Cu3AuSn4Sb4 (space group P-43m, #215) / DFT-PBEsol / volume: 23.3 Å³/atom
hexagonal GaP / DFT (LDA) / volume: 19.7 Å³/atom; vs experimental value: GaP (F-43m): volume = 20.24 Å³/atom (diffraction)
PtS (space group P4_2/mmc, #131), (110) biaxial strain, ε = -2.4% / DFT-r2SCAN / volume: 18.5 Å³/atom; vs experimental value: unstrained PtS (P42/mmc): volume = 18.36 Å³/atom (diffraction)
Hf2SnS2Se4 (space group P3m1) / MACE-MPA-0+D3(BJ) (machine-learned potential) / volume: 23.7 Å³/atom
WIr2 (space group Cmcm, #63) / DFT (LDA) / volume: 14.3 Å³/atom
ordered Si0.5Ge0.125Sn0.375 (space group Pmm2, #25), (010) biaxial strain, ε = +1.6% / rVV10 / volume: 27.4 Å³/atom
ZrTe (space group P-6m2, #187), ε_[11-20] = +0.75%, uniaxial / OFR2 / volume: 23.7 Å³/atom; vs experimental value: unstrained ZrTe (P-6m2): volume = 23.68 Å³/atom (diffraction)
rock-salt AgI / GFN1-xTB (tight binding) / volume: 28.9 Å³/atom; vs experimental value: AgI (P6mm): volume = 34.45 Å³/atom (diffraction)
RbHS (space group Cmcm, #63) / DFT-r2SCAN / volume: 26.0 Å³/atom
HfPd2O6 (space group P-31m, #162) / MACE-MPA-0 (machine-learned potential) / volume: 11.6 Å³/atom
ZnNb2B6 (space group P6/mmm, #191) / BEEF-vdW / volume: 9.2 Å³/atom
YOF (space group Pnma, #62) / DFT-PBEsol / volume: 13.4 Å³/atom; vs experimental value: YOF (R-3m): volume = 13.10 Å³/atom (diffraction)